First-principles data

compound  symmetry  system  functional  result  measured
Y$_{2}$Sc$_{2}$Ga$_{2}$O  I4/mmm, tetragonal  (0 0 1) slab  DFT-r2SCAN  work function 3.02 eV  -
TlBa$_{2}$SbO$_{6}$  Fm$\bar{3}$m, cubic  (3 1 1) slab  DFT-r2SCAN  surface energy 1.04 J/m2  -
TaNbW$_{2}$S$_{8}$  Pmm2, orthorhombic  -  r2SCAN+D4  density 6.54 g/cm³; energy above competing phases 18 meV/atom; states at Fermi level 0.36 per eV per atom  -
epsilon-Fe  -  nonmagnetic calculation  r2SCAN+rVV10  volume 9.8 Å³/atom  Fe (Im-3m): volume 11.70 Å³/atom (8 K, diffraction)
Zr$_{2}$HgN  P6$_{3}$/mmc, hexagonal  (10$\bar{1}$0) slab  DFT-r2SCAN  work function 3.88 eV  -
Ta4CoNi  I422  -  DFT-r2SCAN  shear modulus 79 GPa; Young's modulus 212 GPa  -
TiS$_{3}$  P2$_{1}$/m, monoclinic  (0 0 1) slab  HSE06, as a correction to r2SCAN+rVV10  ionisation energy by HSE06 5.86 eV; electron affinity by HSE06 4.77 eV  -
FeVTe$_{3}$  P2$_{1}$/m, monoclinic  -  DFT-HSE06  computed band gap 0.00 eV  -